DFT results

formula & symmetry & system & measured & functional & remark & volume [Å³/atom] \\
\hline
InGa₆AlN₈ & P4̄2m & -1.2% biaxial strain in the (001) plane & - & DFT-PBE & - & 12.0 \\
iron telluride & Fm3̄m & - & FeTe (P63/mmc): volume = 17.67 Å³/atom (diffraction) & DFT (LDA) & not the ground state & 18.5 \\
orthorhombic perovskite barium metaplumbate & - & +2.4% biaxial strain in the (001) plane & unstrained BaPbO3 (Imma): volume = 15.44 Å³/atom (diffraction) & DFT-PBEsol & - & 16.5 \\
Mg₃H₄O₅ & P3̄m1 & - & - & PBE+D3(BJ) & - & 8.2 \\
chalcopyrite magnesium silicon nitride & - & - & - & CHGNet 0.3.0 (machine-learned potential) & - & 10.8 \\
Y₂ScIn₃N₆ & C2 & - & - & PET-MAD-S 1.6 (machine-learned potential) & - & 13.0 \\
Al₄P₂AsSb & P4̄2m & - & - & DFT-PBEsol & - & 23.1 \\
Mg₃S₂Se & R3 & - & - & DFT-PBEsol & - & 23.7 \\
BaSrTi2O6 & P4mm & +3% biaxial strain in the (001) plane & - & optB88-vdW & - & 13.1 \\
Zr₂Ag & I4/mmm & - & volume = 21.08 Å³/atom (diffraction) & SevenNet-0 (machine-learned potential) & - & 21.6 \\
Ag₂In₂IClBr₂ & P4mm & - & - & PET-OMat-S (machine-learned potential) & - & 37.7 \\
WNi4 & I4/m & - & volume = 11.67 Å³/atom (diffraction) & MACE-MPA-0 (machine-learned potential) & - & 11.8 \\
silver arsenide & Pmm2 & +2% biaxial strain in the (001) plane & - & optB86b-vdW & - & 17.9 \\
zinc-blende hafnium carbide & - & +2.4% uniaxial strain along [111] & - & PW91 & - & 16.3 \\
W₃Mo₂CrN₆ & C2/m & - & - & DFT-PBE & - & 10.0 \\
PtMnSi & F-43m & - & - & SevenNet-l3i5 (machine-learned potential) & - & 17.0 \\
Sr₂Pb₂ZrSnTi₂O₁₂ & I4mm & -3% biaxial strain in the (110) plane & - & DFT-PBEsol & - & 12.5 \\
BaCaRu₂O₆ & I4̄2m & - & - & SevenNet-0 (machine-learned potential) & - & 12.7 \\
InAl₅N₆ & P3m1 & - & - & DFT-PBEsol & - & 11.2 \\
IrNi₃GeSi₃ & Pm & - & - & DFT-PBEsol & - & 12.9 \\
BaCaYNbO₆ & F4̄3m & - & - & DFT-PBE & - & 14.9 \\
HfMoN₂ & P6̄m2 & at 12 GPa & - & DFT-PBE & - & 10.6 \\
Zr3Ge3N8 & R3 & - & - & DFT-PBE & - & 13.2 \\
copper gallium sulfide & Fdd2 & - & CuGaS2 (I-42d): volume = 18.72 Å³/atom (diffraction) & DFT (r2SCAN) & - & 18.6 \\